C₉H₅F₃MoO₃ (P1) (at 4 GPa) was studied in HSE06+D3(BJ), where its average volume per atom equals 9.9 A^3/atom. Experimentally, C9H5F3MoO3 (P1) at ambient pressure has a volume of 12.06 Å³/atom (123 K, diffraction).

Within DFT-LDA, Pd₂AuTe₆ (P3̄1m) is found to have an average volume per atom of 23.7 A^3/atom.

YB (Cmcm) was studied in DFT (PBEsol), where its average volume per atom equals 17.8 A^3/atom.

V₃WTi₂C₆ (C2/m) was studied in SevenNet-0 (machine-learned potential), where its average volume per atom equals 9.7 A^3/atom.

Within r2SCAN meta-GGA, Ti₂PSb (P6₃/mmc) (uniaxial [112̄0] strain of +2%) is found to have an average volume per atom of 18.2 A^3/atom.

TaTiCo3Cu (R3m) was studied in DFT (PBEsol), where its average volume per atom equals 12.2 A^3/atom.

TaIrCu₄ (F4̄3m) was studied in AM05, where its average volume per atom equals 12.3 A^3/atom.

Within SCAN+rVV10, BiAs₂Te₃ (P3̄m1) is found to have an average volume per atom of 28.2 A^3/atom.